First-principles data

* tetragonal LiMgN (P4₂/mmc), (101) slab, thickness t = 11.5 Å: r2SCAN+rVV10 CBM depth below vacuum 1.8 eV
* β-Si₃N₄ (P6₃/m), (0001) slab, thickness t = 5.8 Å: rVV10 CBM depth below vacuum 4.0 eV [experiment: Si3N4 (amorphous): electron affinity 2.1 eV]
* zinc-blende CdS (F-43m), (110) surface, 8.2 Å film: PBE CBM depth below vacuum 4.2 eV [experiment: CdS (P63mc): electron affinity 4.5 eV (approximate value)]
* Al2GeSiO7 (Cm), (010) surface, 7.9 Å film: PBEsol CBM depth below vacuum 4.5 eV
* beta-Cu₂P₂O₇, (110) slab, thickness t = 15.6 Å: r2SCAN CBM depth below vacuum 6.2 eV
* AlN, sheet: revPBE+D3(BJ) CBM depth below vacuum 2.2 eV
* monoclinic Si (C2/m), (001) slab, 4.7 Å film with H-terminated surfaces: HSE06@PBE CBM depth below vacuum 3.1 eV
* GaP, (110) slab, thickness t = 9.6 Å: PBE+D3(BJ) CBM depth below vacuum 4.4 eV [experiment: electron affinity 3.74 eV ((110) face, photoemission ionisation energy less the band gap)]
* hexagonal WS₂ (P6₃/mmc), two-dimensional structure, 2-layer-thick film: MS2 CBM depth below vacuum 3.9 eV [experiment: WS2 (R3m): electron affinity 3.62 eV (film, 1 layer, inverse photoemission with UPS)]
* BiSbSeTe2 (R3m), sheet, 2 layers: PBE+D3(BJ) (remark: doubtful) CBM depth below vacuum 4.4 eV
* matlockite-type SrFBr (P4/nmm), (100) surface, 10.4 Å film: PBEsol CBM depth below vacuum 1.6 eV
* Ag2PAs2Br (Pmn21), (100) surface, 5.6 Å film: PBE (remark: doubtful: the cells may differ in a second way, such as a distortion that only some of them made, so their differences needn't come from the stated change) CBM depth below vacuum 4.6 eV
* rhombohedral In₂O₃, (0001) slab, thickness t = 9.8 Å: HSE06@PBE CBM depth below vacuum 4.7 eV [experiment: In2O3 (Ia-3): electron affinity 4.5 eV]
* Al₂Ga₂Te₂SeS, two-dimensional structure: HSE06+D3(BJ) (remark: doubtful) CBM depth below vacuum 3.7 eV
* hexagonal K₃Sb (P6₃/mmc), (0001) slab, thickness t = 16.0 Å: HSE06@PBE CBM depth below vacuum 1.7 eV [experiment: K3Sb (hexagonal, P63/mmc): electron affinity 1.6 eV (n-type photocathode)]
* orthorhombic AlNbO₄ (Pbcn), (010) slab, thickness t = 16.9 Å: PBEsol CBM depth below vacuum 4.1 eV